Computed values

* tetragonal lanthanum tantalate (I41/a, #88): G0W0+BSE (remark: doubtful) binding energy of the first direct exciton 0.856 eV, E_opt (first bright exciton) 6.350 eV, index of refraction at 589 nm (excitons included) 2.058
* orthorhombic Ga1 In2 Sb3 (Imm2, #44): M06-SX calculated VBM–CBM gap 0.43 eV
* monoclinic Au1 Cs1 F6 Zr1 (C2, #5): DFT-PBEsol (remark: without LO-TO splitting) top zone-centre optical mode 568 cm⁻¹
* 2H-silver: DFT-PBEsol atomic volume 16.7 A^3/atom; vs expt.: volume 17.81 Å³/atom (diffraction)
* Mg2SiGeSe6 (R3): LAK hole conductivity effective mass (directional harmonic mean) 0.548 m0
* Nb3V (Cmcm): MVS calculated VBM–CBM gap 0.00 eV
* tetragonal Al3 Ir2 Mg1 (P4/mmm, #123): MACE-MPA-0 (machine-learned potential) atomic volume 15.4 A^3/atom
* tetragonal Fe5 Ni1 (P4/mmm, #123): DFT-r2SCAN (remark: not the ground state) E_form 0.01 eV per atom